{"formula": "C15 ScNi2", "xc": "GGA-PBE", "formation energy per atom [eV atom⁻¹]": -0.53, "lab value": "formation enthalpy = -129 kJ/mol (powder, direct synthesis calorimetry)"}
{"formula": "lithium aluminate (LiAlO2)", "sg": "P41212", "xc": "MS2", "theoretical smallest direct band-gap energy Eg,dir [eV]": 5.14}
{"formula": "Eu3In2P4", "sg": "Pnnm", "xc": "r²SCAN", "cell length a [angstrom]": 6.635, "b-axis lattice constant [angstrom]": 16.012, "unit cell dimension c [angstrom]": 4.283, "lab value": "a = 6.699, b = 16.097, c = 4.271 Å (90 K, diffraction, on the paper's own axes)"}
{"formula": "YAB (YAB)", "xc": "HSE06+D3", "compression modulus [GPa]": 213}
{"formula": "CsCu2I3", "sg": "Cmcm", "case": "cell and ions relaxed in r2SCAN+rVV10", "xc": "HISS", "theoretical energy band gap [eV]": 3.69}
{"formula": "Mn2Mo3O8", "sg": "P63mc", "xc": "PBE+U", "remark": "it relaxed far from the starting structure; in its own antiferromagnetic order", "magnetic moment [μ_B/atom]": 0.00}
{"formula": "diopside (calcium magnesium metasilicate)", "xc": "vdW-DF3-opt2", "shear modulus of a randomly oriented polycrystal [GPa]": 70.5, "polycrystalline Young's modulus E [GPa]": 175, "isotropic Poisson ratio ν": 0.243, "elastic modulus C11 [GPa]": 212, "elastic modulus C12 [GPa]": 75.5, "elastic modulus C13 [GPa]": 59.3, "lab value": "shear modulus = 63.7 GPa (diopside), Young's modulus = 165 GPa (diopside, polycrystal, quasi-isotropic average), Poisson's ratio = 0.26 (diopside, polycrystal, quasi-isotropic average)"}
{"formula": "hexagonal close-packed technetium", "xc": "vdW-DF2", "cell length a [angstrom]": 2.817, "unit cell dimension c [angstrom]": 4.499, "lab value": "a = 2.743, c = 4.4 Å (hexagonal)"}
{"formula": "dicalcium nitride (Ca2N)", "sg": "R-3m", "xc": "vdW-DF3-opt2", "cell length a [angstrom]": 3.565, "unit cell dimension c [angstrom]": 18.939, "lab value": "a = 3.62 Å"}
{"formula": "indium hydroxide (In(OH)3)", "sg": "R-3", "xc": "r²SCAN", "V/N [Å³/atom]": 9.1}
{"formula": "orthorhombic europium manganite", "xc": "HSEsol", "magnetic moment [μ_B/atom]": 0.40}
{"formula": "zero-dimensional perovskite tetracesium lead hexabromide", "xc": "LAK", "V/N [Å³/atom]": 43.5, "lab value": "volume = 42.84 Å³/atom (diffraction)"}
{"formula": "barium azide (Ba(N3)2)", "sg": "P21/m", "xc": "HSE06+D3", "formation energy per atom [eV atom⁻¹]": -0.19, "lab value": "formation enthalpy = -22 kJ/mol"}
{"formula": "rocksalt dysprosium arsenide", "case": "structure from r2SCAN relaxation", "xc": "HSE", "remark": "4f levels left out", "theoretical energy band gap [eV]": 0.00}
{"formula": "PbVO3Cl", "sg": "Pnma", "xc": "BLYP", "remark": "it relaxed far from the starting structure", "cell length a [angstrom]": 11.356, "b-axis lattice constant [angstrom]": 5.357, "unit cell dimension c [angstrom]": 8.143, "lab value": "a = 10.03, b = 5.273, c = 7.173 Å (295 K, powder X-ray diffraction, on the paper's own axes)"}
{"formula": "δ-aluminum oxyhydroxide", "sg": "Pmn21", "xc": "B3LYP", "compression modulus [GPa]": 139, "lab value": "bulk modulus = 152 GPa (powder, static compression)"}